Compound	Space group	System	Method	Remark	Result	measured
tetragonal SrCuBi	P4/nmm	-	DFT (LDA)	-	volume 25 Å³/atom	-
CaZn7O8	P3m1	-	hybrid DFT (HSE06)	-	computed direct band gap 2.772 eV	-
orthorhombic Zr₂MnCu	Immm	-3% biaxial strain in the (001) plane	DFT (PBEsol)	-	density of states N(E) averaged over approximately EF ± 0.4 eV 0.860 states/eV per atom; E(ε) − E(0) 18.02 meV atom⁻¹; mean in-plane normal stress in the tension-positive convention -5.774 GPa	-
Mo2RhCo	P4/mmm	-	DFT (PBEsol)	-	volume 13 Å³/atom	-
monoclinic AgSn₂InTe₄	P2/m	+1.5% biaxial strain in the (100) plane	DFT (r2SCAN)	-	maximum first-shell In–neighbour separation r_max 3.091 Å; strain along the (100) plane normal -1.720 %	-
monoclinic C₃H₃FN₂O₃	P2₁/m	-	HSE06+D3(BJ)	doubtful	mh* (harmonic average over directions) 5.303 mₑ	-
rhombohedral CS₁₄	R-3m	at 4.5 GPa	HSE06+D3(BJ)	without LO-TO splitting	maximum zone-center phonon frequency (no LO-TO splitting) 1564 cm⁻¹	-
Sc8AlInBi2N4	Imm2	-	PET-OMAD-S (machine-learned potential)	-	volume 17 Å³/atom	-
B1 zinc oxide	-	+0.75% uniaxial strain along [001]	DFT (PBEsol)	-	volume 10 Å³/atom	unstrained ZnO (P63mc): volume = 11.90 Å³/atom (298 K, diffraction)
tetragonal Co₂PdFe₄	I4mm	+0.8% biaxial strain in the (110) plane	DFT (PBEsol)	-	volume 12 Å³/atom	-
tetragonal Zr₂GeP₃	P-4m2	-	TASK	-	density of states N(E) averaged over approximately EF ± 0.2 eV 0.276 states/eV per atom	-
orthorhombic Zr₃Ta₃Si₄	Amm2	-	DFT (PBEsol)	-	volume 17 Å³/atom	-
orthorhombic BaCu₂TiS₄	I222	-	GW (G₀W₀@HSE06)	-	computed direct band gap 1.992 eV	-
tetragonal ScU₃Cu₈Si₈	I4mm	+1.5% biaxial strain in the (001) plane	DFT (PBEsol)	-	net spin moment 0.3 μ_B/atom	-
tetragonal GdLa₃O	P4/mmm	-	hybrid DFT (HSE06)	-	ΔEf -1.1 eV atom⁻¹	-
L21 MnCo₂Si	-	-	OFR2	-	volume 11 Å³/atom	volume = 11.09 Å³/atom (diffraction)
orthorhombic HfTiPd₂Ni₂Al₂	Pmn2₁	-2% biaxial strain in the (001) plane	DFT (PBEsol)	-	density of states N(E) averaged over approximately EF ± 0.4 eV 0.680 states/eV per atom; E(ε) − E(0) 3.885 meV atom⁻¹; mean in-plane normal stress in the tension-positive convention -1.787 GPa	-
monoclinic V₇Mo₂	C2/m	+1.5% biaxial strain in the (100) plane	PET-MAD-S 1.6 (machine-learned potential)	-	E(ε) − E(0) 4.779 meV atom⁻¹; mean in-plane normal stress in the tension-positive convention 3.656 GPa	-
tetragonal Mn₆ZnGeN₂	P4/mmm	-	DFT (PBEsol)	-	density of states N(E) averaged over approximately EF ± 0.2 eV 0.700 states/eV per atom; degree of spin polarisation around EF -24.51 %; largest local spin magnetic moment μ_spin 1.506 μ_B; magnetocrystalline anisotropy K per atom (K > 0 for an easy axis) -0.041 meV atom⁻¹; magnetocrystalline anisotropy energy density (positive for an easy axis) -0.642 MJ/m³; orbital magnetic moment of the most magnetic element 0.019 μ_B	-
orthorhombic MgIr₂O₆	Cmmm	-	r²SCAN+rVV10	doubtful: it includes the strain energy of another functional's geometry	ΔEf -1.4 eV atom⁻¹	-
monoclinic ZrTiMn₂Co₂	Pc	-	DFT (PBEsol)	-	computed Eg 0.0 eV	-
monoclinic Os₂O₂BrCl₃	C2	-	rev-vdW-DF2	-	volume 19 Å³/atom	-
orthorhombic YPd₂Zn	Pmma	-	rMS-RPBEl	-	density of states N(E) averaged over approximately EF ± 0.2 eV 0.491 states/eV per atom	-
CdLaAu2Zn2	C2/m	on the lattice of MgLaAu2Zn2	DFT (PBEsol)	-	Debye temperature ΘD from the average sound velocity 195.0 K	-
tetragonal V₂Cu₅Pd	P-4m2	-	DFT (r2SCAN)	-	density of states N(E) averaged over approximately EF ± 0.2 eV 1.009 states/eV per atom	-
orthorhombic BaPd₃Ge	Imma	-	DFT (PBEsol)	-	volume 21 Å³/atom	-
orthorhombic K₂Li₄SbAs	Pmm2	-	PBEsol+D3(BJ)	-	computed Eg 0.9 eV	-
orthorhombic CH₄N₂Se	Pmc2₁	-	HSE06+D3	-	volume 12 Å³/atom	-
tetragonal KCo₂S₂	I4/mmm	-	HSEsol	-	net spin moment 1.0 μ_B/atom	-
HfNi6Ge6	P6/mmm	-	DFT (PBEsol)	-	density of states N(E) averaged over approximately EF ± 0.4 eV 0.580 states/eV per atom	-
orthorhombic Ag₂HgSiS₄	Pmn2₁	-	SCAN	doubtful: it includes the strain energy of another functional's geometry	ΔEf -0.4 eV atom⁻¹	-
tetragonal CHN	-	-	HSE06+D3	-	computed direct band gap 8.810 eV; mh* (harmonic average over directions) 2.882 mₑ	-